La2PtZnSi2 in P-6m2, #187 by DFT (PBEsol) => c33 113.0 GPa, c44 45.96 GPa, orientationally averaged unscreened plasma frequency 2.700 eV, basal-plane Drude plasma energy ħω_p 3.054 eV, ħω_p,c 1.792 eV, directionally averaged resistivity–mean free path product 19.15 10⁻¹⁶ Ω m²
hexagonal molybdenum monophosphide by DFT (PBEsol) => c33 517.6 GPa, c44 183.7 GPa, ν (Hill average) 0.247, polycrystalline longitudinal sound velocity 7.610 km/s, vt (polycrystal) 4.412 km/s, θD from the mean sound velocity 602.8 K [experiment: Debye temperature = 573 K (hexagonal WC-type, single crystal, calorimetric, specific heat)]
BaSc3Al8 in P3m1, #156 by DFT (PBEsol) => c33 87.85 GPa, c44 49.74 GPa, ν (Hill average) 0.252, polycrystalline longitudinal sound velocity 6.086 km/s, vt (polycrystal) 3.505 km/s, θD from the mean sound velocity 430.9 K
K4TlF5 in I4 by DFT (PBEsol) => c33 68.06 GPa, c44 12.66 GPa, ν (Hill average) 0.288, polycrystalline longitudinal sound velocity 3.795 km/s, vt (polycrystal) 2.070 km/s, θD from the mean sound velocity 256.6 K
ZrRuPdSi2 in I-4m2 by DFT (PBEsol) => c33 339.5 GPa, c44 79.04 GPa, orientationally averaged unscreened plasma frequency 4.857 eV, basal-plane Drude plasma energy ħω_p 4.208 eV, ħω_p,c 5.948 eV, directionally averaged resistivity–mean free path product 12.39 10⁻¹⁶ Ω m²
TiNbNi2Zn2 in P-3m1 by hybrid DFT (HSE06) => c33 314.5 GPa, c44 49.38 GPa, ν (Hill average) 0.309, polycrystalline longitudinal sound velocity 5.618 km/s, vt (polycrystal) 2.954 km/s, θD from the mean sound velocity 413.4 K
ordered ScSb0.5P0.5 in P63/mmc, #194 by hybrid DFT (HSE06) => c33 153.3 GPa, c44 74.76 GPa, ν (Hill average) 0.244, polycrystalline longitudinal sound velocity 5.824 km/s, vt (polycrystal) 3.387 km/s, θD from the mean sound velocity 400.2 K
TlPbGaF6 in P3, #143 by DFT (PBEsol) => c33 11.03 GPa, c44 10.99 GPa, ν (Hill average) 0.191, polycrystalline longitudinal sound velocity 2.008 km/s, vt (polycrystal) 1.240 km/s, θD from the mean sound velocity 160.3 K